Task: estimate the r2SCAN0 result for trigonal K2PbF6 [P-3m1] (remark: without LO-TO splitting).
Answer: highest-frequency Γ mode without LO–TO splitting 557 cm^-1

Q: What does r2SCAN give for Ba3NbO6 [P1] (remark: without LO-TO splitting)?
A: The highest-frequency Γ mode without LO–TO splitting is 728 cm^-1.

Q: What does r2SCAN give for triclinic TiSnF6 [P1] (remark: without LO-TO splitting)?
A: The highest-frequency Γ mode without LO–TO splitting is 693 cm^-1.

Task: estimate the HSE06 result for SrZnTaN3 [Cc] (remark: without LO-TO splitting).
Answer: highest-frequency Γ mode without LO–TO splitting 894 cm^-1

Q: What does r2SCAN give for rhombohedral WO3 [R3c] (remark: without LO-TO splitting)?
A: The highest-frequency Γ mode without LO–TO splitting is 1072 cm^-1.

Task: estimate the r2SCANh result for orthorhombic LiZnNbO4 [Imma] (remark: without LO-TO splitting).
Answer: highest-frequency Γ mode without LO–TO splitting 774 cm^-1
In experiments on LiZnNbO4 (P4122), the highest zone-centre phonon is 816.1 cm⁻¹ (powder, Raman at room temperature).

Task: estimate the HSE06+D3 result for Sb2TeSe2 [R-3m] (remark: without LO-TO splitting).
Answer: highest-frequency Γ mode without LO–TO splitting 208 cm^-1

Task: estimate the r2SCANh result for Li2WO4 [C2] (remark: without LO-TO splitting).
Answer: highest-frequency Γ mode without LO–TO splitting 869 cm^-1